LDA run on chalcopyrite BeSiN2 (I-42d) finished: volume = 8 Å³ per atom [experimental value: BeSiN2 (Pna21): volume = 8.36 Å³/atom (diffraction)]
SCAN run on Be3Cd2STe4 (Cm) (remark: doubtful: it includes the strain energy of another functional's geometry) finished: energy of mixing from Be5STe4 and Cd5STe4 in the Imm2 structure = 59.09 meV/atom
HSE06 run on K2SeS (P63mc) finished: computed band gap = 2.2 eV
HSE06 run on rhombohedral potassium metaniobate (R3m), +3% uniaxial deformation along [11-20] finished: computed band gap = 3.6 eV
HISS+SOC run on MgSc3Cu2 (P4/mmm) finished: computed band gap = 0.0 eV
r2SCAN+SOC run on RaIn2H6 (R3m) finished: volume = 21 Å³ per atom
M06-SX run on chalcopyrite magnesium silicon diphosphide, +2% uniaxial deformation along [100] finished: computed smallest direct gap = 1.909 eV [experimental value: unstrained MgSiP2 (chalcopyrite, I-42d): band gap = 2.03 eV]
r2SCAN run on Rb2NaIrF6 (Fm-3m) finished: density = 5.400 g/cm³, mean distance to the nearest neighbour = 2.242 Å, lattice constant a = 8.505 Å, mean distance from the Na site to its 6 nearest neighbours = 2.227 Å